Experiment gives bulk SZn (4H, P63mc) a band gap of 3.85 eV. HSE06@PBE gives the (10-10) face of 4H-SZn (6.7 Å thick film) a computed bandgap of 3.3 eV.
revPBE predicts that Ge3N8Si3 [P-6, no. 174] has a computed largest spacing between adjacent energy levels near the Fermi level of 3.492 eV and a computed energy separation between the highest filled and lowest empty states of 3.492 eV.
PBEsol+D3 gives the (110) face of AlSb (6.5 Å thick film) a γ_surf of 0.8 J/m^2.
r²SCAN predicts that AgMgNiY2 [Cmmm, no. 65] (remark: doubtful: it includes the strain energy of another functional's geometry) has an enthalpy of formation of -0.3 eV per atom.
r²SCAN gives Sn4SSe7 [C2] a cell volume per atom of 32 Å³/atom.
Experimentally, bulk SeSn (orthorhombic layered Pmcn, Pnma) has a smallest direct gap of 1.05 eV (300 K, polarised white-light reflection/transmission). WC predicts that a two-dimensional (2D) nanosheet of α-SeSn [Pnma, no. 62] (number of layers: 3) has a computed minimum vertical band gap of 0.894 eV.
GGA-PBE predicts that the (10-10) surface of TiCrC2 [R-3m] (4.3 Å film) (remark: doubtful) has an average DOS within approximately ±0.2 eV of the Fermi level of 0.784 states/eV per atom.
WC gives the (11-20) face of CuInSSe [P3m1, no. 156] (8.0 Å thick film) (remark: doubtful: it includes the strain energy of another functional's geometry) a γ_surf of 0.3 J/m^2.
Stillinger-Weber (force field) gives Hg7SSeTe5 [Cm, no. 8] a G_Hill of 15.70 GPa, an isotropic Young's modulus in the Voigt–Reuss–Hill (VRH) scheme of 42.31 GPa, a highest phonon frequency at q = 0 for the cell used in the calculation of 322.0 1/cm, a Hg7S2Te5–Hg7Se2Te5 mixing energy (Cm endmembers as reference) of 0.253 meV/atom, a Poisson's ratio (Voigt–Reuss–Hill average) of 0.348 and a polycrystalline P-wave velocity of 2.880 km s⁻¹.
PET-OMAD-S+D3(BJ) (machine-learned potential) predicts that AsIn2P [P3m1, no. 156] has an elastic modulus C44 of 23.37 GPa, a Poisson's ratio (Voigt–Reuss–Hill average) of 0.316, a polycrystalline P-wave velocity of 4.320 km s⁻¹, a transverse elastic wave velocity in the polycrystal of 2.243 km s⁻¹ and a Debye temperature (elastic) of 252.3 K.
MS2 predicts that the (001) face of C54 Si2Ti [Fddd, no. 70] (8.5 Å thick film) (remark: doubtful: it includes the strain energy of another functional's geometry) has a γ_surf of 2.1 J/m^2.
GGA-PBEsol predicts that a neutral Mg monovacancy in CdMgS4Zn2 [P3m1, no. 156] (32-atom simulation cell, with respect to the elemental phases) has an E_form of 5.6 eV.